DFT results

compound & symmetry & system & functional & remark & result & experiment \\
\hline
LaMnCoGe$_2$ & I$\bar{4}$m2, no. 119 & - & HSE06 & - & density of states N(E) averaged over approximately E$_F$ ± 0.4 eV 0.304 states/eV per atom; spin polarization around the Fermi energy -38.26 %; largest atomic spin magnetic moment 4.158 Bohr magnetons & - \\
GaSb & - & -1% biaxial strain in the (001) plane & optB86b-vdW & - & calculated energy band gap 0.00 eV & unstrained GaSb (sphalerite, F-43m): band gap 0.7 eV \\
Sn$_4$SSe$_2$Te & R3m, no. 160 & - & PET-OMAD-S (machine-learned potential) & - & volume 26.7 Å³/atom & - \\
rock-salt BaTe & - & -1.5% biaxial strain in the (110) plane & rev-vdW-DF2 & - & strain energy per atom 3.647 meV per atom; average of the two in-plane principal stresses (tension taken as positive) -0.917 GPa & - \\
antiperovskite Sr$_3$SnO & Pm$\bar{3}$m, no. 221 & - & r2SCAN & - & highest zone-center phonon frequency of the computed cell 328.6 cm^-1 & - \\
MgCaO2 & R-3m & -2.4% biaxial strain in the (0001) plane & SevenNet-l3i5 (machine-learned potential) & - & volume 11.4 Å³/atom & - \\
InSnSb & P3m1, no. 156 & - & r2SCAN & - & minimum optical phonon frequency ω$_{min}$ at the Γ point (imaginary modes negative) 75.24 cm^-1 & - \\
In$_2$Al$_3$P$_2$As$_3$ & R3m, no. 160 & - & PET-MAD-S 1.6 (machine-learned potential) & - & minimum optical phonon frequency ω$_{min}$ at the Γ point (imaginary modes negative) 42.56 cm^-1; average κ$_L$ at room temperature 21.89 W/mK; lattice thermal conductivity κ$_⊥$ (normal to c) at room temperature 27.14 W/mK; orientation-averaged phonon thermal conductivity at room temperature for isotopically pure material 21.92 W/mK & - \\
YCoIn$_2$ & Cmcm, no. 63 & - & HSE06 & without LO-TO splitting & ω$_{max}$(Γ) 210 cm^-1 & - \\
M-type LuTaO4 & C2/c & -1.5% uniaxial strain along [001] & r2SCAN+rVV10 & - & volume 11.6 Å³/atom & unstrained LuTaO4 (P2/c): volume 11.92 Å³/atom (diffraction) \\
SbSO & I4/mmm & - & LDA & - & minimum optical phonon frequency ω$_{min}$ at the Γ point (imaginary modes negative) 50.93 cm^-1 & - \\
K$_3$Sc$_2$AlSb$_3$H$_3$ & R3, no. 146 & - & HSE06 & - & calculated minimum direct energy gap 2.239 eV; VRH shear modulus G 9.05 GPa; E$_{Hill}$ 23.84 GPa; elastic stiffness c11 46.19 GPa; elastic stiffness c12 25.52 GPa; elastic stiffness c13 13.85 GPa & - \\
Na7LiS4 & Pm & - & r2SCAN+D3(BJ)-ATM & - & formation energy from the elements -1.33 eV per atom & - \\
Ta4CuAg2 & Cmmm & - & PET-OMat-S (machine-learned potential) & - & volume 17.0 Å³/atom & - \\
CaAuO$_2$ & C2/m, no. 12 & - & LMBJ & - & hole effective mass m$_h$* harmonically averaged over directions 0.775 m0 & - \\
Cd$_2$Hg$_2$STe$_3$ & R3m, no. 160 & - & revPBE0+SOC & - & calculated energy band gap 0.36 eV & - \\